{"formula": "4-layer stack of BN in Ab Bc Cb Ac stacking", "case": "atomic planes listed from the bottom, A/B/C for anions and a/b/c for cations", "xc": "optB86b-vdW", "remark": "not checked against measurements", "lattice constant a (taken from the isolated layer and kept fixed) [angstrom]": 2.510, "interlayer binding energy Eb per interface [meV/Å²]": 25.24, "potential step ΔV (upper minus lower vacuum) [mV]": 0.0, "out-of-plane 2D polarization (positive upward) [pC/m]": 0.000}
{"formula": "F on O's site in amorphous Ga-Zn oxide (Ga:Zn = 2:1)", "case": "at an O site originally bonded to Ga at 1.85 Å, Ga at 2.03 Å, Zn at 2.12 Å, Zn at 2.15 Å", "xc": "DD-PBE0", "remark": "a learned potential made the glass; not checked against measurements; one site in one model; includes a lasting rearrangement of the glass", "transition level (-1/+1) below Ec [eV]": 0.00}
{"formula": "gaseous Fe(C2H4)(CO)3", "case": "name: tricarbonyl(ethylene)iron", "xc": "ωB97M-V//ωB97X-D3(BJ)", "remark": "not checked against measurements; the double hybrid and the other functionals disagree", "vertical electron detachment energy of the anion [eV]": 2.29}
{"formula": "LiCu2Ge", "sg": "Fm-3m", "xc": "RPBE", "lattice constant a [angstrom]": 5.9798, "experimental value": "a = 5.892 Å (diffraction)"}
{"formula": "zinc-blende SiGe", "sg": "F-43m", "case": "Hg on the Si site (HgSi), atomically ordered alloy, net magnetization 2 μB/cell (q = 0), 1 μB/cell (q = -1)", "xc": "DFT-HSE06", "remark": "the spin is unsure; such values missed their lab check", "reorganisation energy λ for q = 0, starting at the q = -1 equilibrium geometry [eV]": 0.08, "SHR in charge state 0, from the geometry of charge state -1": 6.8, "effective mode energy in charge state 0, one-dimensional 0/-1 configuration coordinate [meV]": 12, "reorganisation energy λ for q = -1, starting at the q = 0 equilibrium geometry [eV]": 0.11, "SHR in charge state -1, from the geometry of charge state 0": 7.6, "effective mode energy in charge state -1, one-dimensional 0/-1 configuration coordinate [meV]": 15}
{"formula": "otherwise hydrogen-covered silicon (110) surface", "case": "reaction GeH3CH3(g) → GeH2CH3* + H* (dissociative adsorption) at two bonded surface atoms (bare Si and bare Si), lateral cell area of 1.25 nm²", "xc": "transition-state theory on r²SCAN+rVV10", "remark": "this method missed its lab check on barriers", "log₁₀ of the rate of crossing the barrier from the gas, per free site, in s⁻¹, at p = 1 Torr and T = 400 °C": 2.1, "log₁₀ of the rate of crossing the barrier from the gas, per free site, in s⁻¹, at p = 1 Torr and T = 600 °C": 2.0, "log₁₀ of the rate of crossing the barrier from the gas, per free site, in s⁻¹, at p = 1 Torr and T = 800 °C": 2.0, "log₁₀ of the rate of crossing the barrier from the gas, per free site, in s⁻¹, at p = 1 Torr and T = 1000 °C": 2.1, "log10 of the rate constant in s⁻¹ from the adsorbed state at 400 °C": 9.4, "log10 of the rate constant in s⁻¹ from the adsorbed state at 600 °C": 10.1}
{"formula": "e + InH2(NH2) → NH2 + InH2+ + 2e (dissociative ionization, gas phase)", "xc": "ωB97M-V//ωB97X-D3(BJ)", "remark": "not checked against measurements", "0 K thermochemical limit for the reaction [eV]": 9.96}
{"formula": "gaseous TaCl4I", "case": "name: tetrachloroiodotantalum", "xc": "ωB97M-V//ωB97X-D3(BJ)", "ΔE for cation relaxation from the neutral equilibrium structure [eV]": -0.76, "ΔE_relax (anion, neutral geometry → anion geometry) [eV]": -0.29}
{"formula": "gas-phase dissociative electron attachment e⁻ + GaMe3(OMe2) → GaMe2(OMe2) + CH3⁻", "xc": "r²SCAN-D4//ωB97X-D3(BJ)", "remark": "not checked against measurements", "0 K thermochemical limit for the reaction [eV]": 3.19}
{"formula": "surface reaction RuF5(ads) + SiCl3(ads) → RuF4(ads) + SiCl3F(ads) on the Ru/Si-terminated (110) surface of CsCl-type RuSi", "xc": "optB88-vdW//rev-vdW-DF2", "remark": "the same calculation in rev-vdW-DF2 missed its lab check; only an estimate, as no saddle converged; further bonds break past the saddle", "activation barrier from reactants adsorbed at infinite separation [eV]": 1.36}
{"formula": "TaC", "sg": "Fm-3m", "case": "N bound to the Ta vacancy, 5 Ta neighboring N, off-lattice displacement of host C, counting the cost of forming the vacancy, N and Ta chemical potentials from gas-phase N2 and elemental Ta", "xc": "PBEsol on rescaled r²SCAN geometries", "remark": "not checked against measurements", "solution energy without ZPE correction [eV]": 4.49, "solution energy E_sol with r²SCAN ZPE [eV]": 4.50}
{"formula": "cyclo[CH2CH2CH2CH2CH2] adsorbed on Al-terminated RuAl(100)", "xc": "detailed balance with unit sticking on r²SCAN+rVV10//rev-vdW-DF2", "remark": "the same calculation in rev-vdW-DF2 missed its lab check on binding energies", "lg(k_des/s⁻¹) at T = 200 °C": 11.6, "lg(k_des/s⁻¹) at T = 300 °C": 12.2, "lg(k_des/s⁻¹) at T = 400 °C": 12.7}
{"formula": "amorphous phase of In-Ga-Zn-O with 2:1:2 cation stoichiometry", "case": "O atom (neighbours Zn at 2.02 Å (which has 3 O), In at 2.19 Å (6 O), In at 2.22 Å (5 O), In at 2.24 Å (6 O); 3.19 Å from the defect) at interstitial H (charge -1; as H on metal; nearest metals Zn at 1.6 Å, Ga at 1.8 Å, In at 3.0 Å, Zn at 3.5 Å and In at 3.5 Å)", "xc": "DFT-r2SCAN", "remark": "such values missed their lab check; a learned potential made the glass; usually not the lowest form at this charge; includes a lasting rearrangement of the glass", "¹⁷O NMR quadrupolar coupling parameter C_Q [MHz]": 1.98, "ηQ": 0.69}
{"formula": "a C dangling bond (backed by three Si) near the interface of SiO2 on the polar faces of 4H-SiC (model 4)", "case": "0.8 Å into the 4H-SiC from interface 2, the C face, (000-1), of 4H-SiC against SiO2, total charge 0, reaction: C• + H2 → C-H + H", "xc": "r²SCAN+rVV10", "remark": "one path at one site in one model; the same calculation in HSE06 missed its lab check", "forward activation energy [eV]": 0.11}
{"formula": "CaAuIn", "sg": "Pnma", "case": "r2SCAN structure, axes b < a < c", "xc": "PBEsol + Boltzmann transport with a constant mean free path", "remark": "not checked against measurements", "orbital magnetoresistance with the field perpendicular to the current (three-axis average, field × mean free path = 100 T nm) [%]": 2.7, "orbital magnetoresistance with the field perpendicular to the current (three-axis average, field × mean free path = 1000 T nm) [%]": 56, "longitudinal orbital MR (three-axis average, field × mean free path = 100 T nm) [%]": 1.2, "longitudinal orbital MR (three-axis average, field × mean free path = 1000 T nm) [%]": 20}
{"formula": "the reaction Ta((CH3)3CN)(N(CH3)2)3* → Ta(N(CH3)2)3* + (CH3)3CN* on Al-terminated Al3Ta(110)", "xc": "harmonic transition-state theory on optB88-vdW//rev-vdW-DF2", "remark": "the same calculation in rev-vdW-DF2 missed its lab check on barriers", "log10 of the forward rate coefficient in s⁻¹ at 200 °C": -3.0, "log10 of the forward rate coefficient in s⁻¹ at 300 °C": -0.3, "log10 of the forward rate coefficient in s⁻¹ at 400 °C": 1.7, "log10 of the reverse rate constant in s⁻¹ at 300 °C, per site at unit coverages": -3.0, "log10 γ at 300 °C, γ = reaction probability per gas-surface collision": -0.6}